compound & space group & system & functional & remark & EA [eV] & measured \\
\hline
chalcopyrite CaGeN$_2$ & - & (110)-oriented surface, t$_{film}$ = 5.7 Å & DFT-PBEsol & - & 2.6 & - \\
β-BaZn$_2$P$_2$ & - & (101)-oriented surface, t$_{film}$ = 7.6 Å & revPBE & - & 3.7 & - \\
rhombohedral boron nitride & - & 2D form, 3-layer slab & DFT (LDA) & doubtful & 1.9 & BN (cubic, F-43m): electron affinity = -0.3 eV \\
antifluorite lithium sulfide & - & (110)-oriented surface, t$_{film}$ = 8.1 Å & DFT-r2SCAN & - & 1.5 & - \\
Cd$_2$ZnTe$_3$ & P3m1 & (11$\bar{2}$0)-oriented surface, t$_{film}$ = 9.1 Å & AM05 & - & 3.7 & - \\
gallium phosphide & - & (110)-oriented surface, t$_{film}$ = 9.6 Å & PBE+D3 & - & 4.4 & electron affinity = 3.74 eV ((110) face, photoemission ionisation energy less the band gap) \\
alpha-GeSe & Pnma & sheet, 1 layer & DFT (LDA) & - & 3.5 & GeSe (Pnma): electron affinity = 4.27 eV (ionisation energy less the band gap) \\
fergusonite yttrium niobate & - & (010)-oriented surface, t$_{film}$ = 16.4 Å & DFT-r2SCAN & - & 3.6 & - \\
CsCl-type TlI & Pm-3m & (110) surface, 8.9 Å film & DFT-PBEsol & - & 3.9 & TlI (Cmcm): electron affinity = 3 eV \\
orthorhombic cadmium stannate & - & (010)-oriented surface, t$_{film}$ = 14.9 Å & HSE06@PBE & - & 5.2 & - \\
Ba$_2$ZnMoO$_6$ & Fm$\bar{3}$m & (110)-oriented surface, t$_{film}$ = 5.8 Å & DFT-PBEsol & - & 2.9 & - \\
γ-gallium selenide & R3m & 2D form, 1L & r2SCAN+D3(BJ) & - & 3.5 & GaSe (phase not stated): electron affinity = 3.35 eV \\
lithium thiogallate & P$\bar{3}$m1 & (10$\bar{1}$0)-oriented surface, t$_{film}$ = 12.2 Å & PW91 & - & 4.9 & - \\
chromium sulfide bromide & - & 2D form & DFT (LDA) & - & 5.2 & - \\
zincblende cadmium selenide & - & (110)-oriented surface, t$_{film}$ = 4.4 Å & HSE06@PBE & - & 3.6 & CdSe (hexagonal, P63mc): electron affinity = 4.95 eV \\
ordered PbTe$_{0.5}$S$_{0.5}$ & R$\bar{3}$m & (11$\bar{2}$0)-oriented surface, t$_{film}$ = 10.9 Å & DFT-PBEsol & - & 4.3 & - \\